Calculations on La2(SeO3)3 (P-1) with r²SCAN yield a cell volume per atom of 16.5 Å3/atom. Experimentally, La2(SeO3)3 (Pnma) has a volume of 15.13 Å³/atom (300 K, diffraction).
Calculations on TmPd2Si2 (I4/mmm) with r²SCAN yield a cell volume per atom of 16.6 Å3/atom.
Calculations on InSi23 (Pm-3n) with r²SCAN yield a cell volume per atom of 22.2 Å3/atom.
Calculations on Li4MgSeO6 (C2) with r²SCAN yield a cell volume per atom of 8.6 Å3/atom.
With r²SCAN, we obtain for Y3Au4Zn4 (Immm) a cell volume per atom of 20.0 Å3/atom.
Calculations on AgHg2GaF8 (C2/m) with r²SCAN yield a cell volume per atom of 14.8 Å3/atom.
With r2SCAN+rVV10, we obtain for LiGaPo2 (I-42d) a cell volume per atom of 32.4 Å3/atom.
With r²SCAN, we obtain for Y4MgIn2 (R-3m) a cell volume per atom of 28.9 Å3/atom.
Calculations on MnPt2Al4 (R-3m) with r²SCAN yield a cell volume per atom of 15.4 Å3/atom.
Calculations on Zr2Te3 (R-3c) with r2SCAN+rVV10 yield a cell volume per atom of 29.4 Å3/atom.
With r²SCAN, we obtain for Ac2AgIn3 (Cm) a cell volume per atom of 29.6 Å3/atom.
Calculations on TiPdAl5 (P4/mmm) with r²SCAN yield a cell volume per atom of 16.3 Å3/atom.
With r²SCAN, we obtain for La2ScPt3Ga4 (P-4m2) a cell volume per atom of 20.4 Å3/atom.
With r²SCAN, we obtain for α-Ca(BH4)2 (Fddd) a cell volume per atom of 9.5 Å3/atom.
Calculations on Ag5Au4Sb (P-1) with r²SCAN yield a cell volume per atom of 18.1 Å3/atom.
With r²SCAN, we obtain for Ca2MnPt2 (Immm) a cell volume per atom of 21.5 Å3/atom.